Simulation summary

GaSn₄I₆Br₃Cl₄ [P3̄]; HSE06+D3; V/N 37.6 Å³/atom
Y₂HfO₄F₂ [P3̄m1], (0001) face; r2SCAN+rVV10; specific surface energy 0.58 J/m²
PbHfO3 [R-3], neutral O vacancy; r2SCAN; ΔM_tot per vacancy 0.00 μB
Cu2Ga3 [P4/mmm]; r2SCAN+rVV10; calculated density 7.86 g/cm^3; crystal binding energy relative to isolated atoms 3.52 eV atom⁻¹; density of states at the Fermi level 0.272 per eV per atom
Cu3SeI2 [Imm2], (010) surface, slab: large; RPBE (remark: relaxed again to a volume 9% larger than its try's); O adsorption energy (RPBE) 2.22 eV; ΔE_OOH* (RPBE) 4.49 eV; ΔE_O* − ΔE_OOH* from RPBE -2.27 eV
Ni2Pt7 [Immm]; r2SCAN; highest magnetic moment on any atom 1.06 μB; μ_0M 0.42 T; abs(P(E_F)) 42 %; FM stabilisation energy against the most favourable competing order 18 meV per magnetic atom
LaOI [P4/nmm]; an estimate of Ce³⁺'s light (PBEsol ΔSCF and a learned potential's force constants, scaled to measurement); estimated Ce³⁺ 5d→4f emission energy 3.15 eV
Cu3Ga5As2S6 [I-43m], no spin; r2SCAN; calculated density 4.66 g/cm^3; crystal binding energy relative to isolated atoms 3.71 eV atom⁻¹